Relaxed structures from a DFT study of Zn on C's site in SiC (F-43m)

They can include metastable forms and reference structures, such as a clean host or a free molecule. Learned potentials proposed many of the starting structures, and made any amorphous part.

A periodic cell (C35Si36Zn, charge +4), relaxed in r2SCAN with forces of up to 0.12 eV/Å left:
72
Lattice="0 -4.3567 8.7134 8.7134 0 4.3567 -4.3567 8.7134 0" pbc="T T T"
Zn 1.128 1.118 1.124
C -1.105 3.299 1.075
Si -2.222 4.401 2.203
Si 0.044 6.499 2.193
Si 2.446 -0.261 2.444
Si -0.262 2.448 2.442
C 1.074 -1.106 3.296
C -1.104 1.082 3.296
C 3.294 1.111 3.291
C 1.117 3.291 3.289
C -1.084 5.45 3.276
C 3.273 5.442 3.27
C 1.097 7.626 3.271
Si 2.16 6.499 4.343
Si 0.006 0.01 4.394
Si 4.406 -0.006 4.397
Si 2.188 2.187 4.39
Si 6.514 2.186 4.363
Si -0.011 4.387 4.402
Si 4.358 4.351 4.359
Si -2.162 6.503 4.407
C 1.084 1.11 5.447
C 5.438 5.455 5.441
C 3.278 -1.084 5.453
C 5.456 1.105 5.463
C -1.087 3.273 5.459
C 3.276 3.272 5.45
C -3.271 5.44 5.458
C 1.115 5.443 5.454
C 3.255 7.614 5.466
Si 0.002 -2.173 6.513
Si 6.522 0.012 6.539
Si 2.203 0.056 6.503
Si 4.36 2.196 6.542
Si -2.18 4.361 6.524
Si 2.198 4.352 6.548
Si 4.357 6.514 6.54
Si 0.054 6.558 6.511
Si 0.002 2.191 6.552
C 1.074 -1.059 7.604
C 5.458 -1.082 7.629
C -1.085 1.095 7.629
C 3.277 1.097 7.628
C -3.248 3.253 7.613
C 1.097 3.273 7.627
C 5.449 3.275 7.635
C -1.062 5.436 7.609
C 3.273 5.452 7.629
Si 2.443 -1.907 8.448
Si 6.554 -2.169 8.713
Si 0.007 0.036 8.717
Si 4.397 0.039 8.697
Si -2.177 2.154 8.718
Si 2.186 2.189 8.708
Si 0.039 4.362 8.715
Si 4.35 4.362 8.717
Si 6.501 2.208 8.762
C 5.453 -3.253 9.795
C 3.293 -1.071 9.828
C 7.628 -1.081 9.807
C 1.107 1.088 9.798
C 5.455 1.087 9.827
C -1.061 3.25 9.785
C 3.271 3.268 9.806
Si 4.397 -2.175 10.895
Si 2.184 0.022 10.89
Si 6.548 -0.003 10.909
Si 4.338 2.147 10.862
Si 2.155 4.348 10.856
C 7.606 -3.241 11.966
C 5.451 -1.085 11.987
Si 4.125 4.131 12.837
